Computed values

According to DD-r²SCANH with spin-orbit coupling, AlSrLiF$_6$ (space group #163) has a calculated band gap of 13.78 eV. Experiment gives it an optical gap of 10.4 eV (optical absorption edge).
At the GW (G0W0 from r²SCAN) level, CsSbTeO6 (space group Imma) (start: r²SCAN) shows a calculated band gap of 3.34 eV.
According to DFT-HSE06, 2H-BaNiO3 (space group P63/mmc) has a calculated band gap of 3.25 eV.
At the DFT-HSE06 level, MgGeP$_2$ (space group #122) shows a calculated band gap of 2.11 eV. When MgGeP2 (sphalerite, F-43m) is measured, the band gap is 2.0 eV.
At the DFT-HSE06 level, Be$_4$ZnTe$_4$Se (space group #160) shows a calculated band gap of 2.78 eV.
At the r²SCAN+rVV10 level, In$_2$Cs$_3$As$_3$ (space group #12) shows a calculated band gap of 1.09 eV.
According to DFT-HSE06, InTlS$_2$ (space group #166) has a calculated band gap of 1.29 eV. Experimentally, InTlS2 (monoclinic layered, C2/c) has a band gap of 2.23 eV (300 K, optical measurements).
At the DFT-r2SCAN level, Zr$_3$SiC$_2$ (space group #194) (non-spin-polarized) shows a calculated band gap of 0.00 eV.
At the DFT-HSE06 level, BeGe$_4$O$_9$ (space group #12) shows a calculated band gap of 4.33 eV.
At the DD-RSH-CAM with spin-orbit coupling level, PbCa$_3$S$_4$ (space group #139) shows a calculated band gap of 1.55 eV.
According to DFT-HSE06, alpha-NbO$_2$ has a calculated band gap of 1.51 eV. When it is measured, the band gap is 0.88 eV.
According to DFT-r2SCAN, Zr$_2$BiTlSe$_6$ (space group #148) has a calculated band gap of 1.76 eV.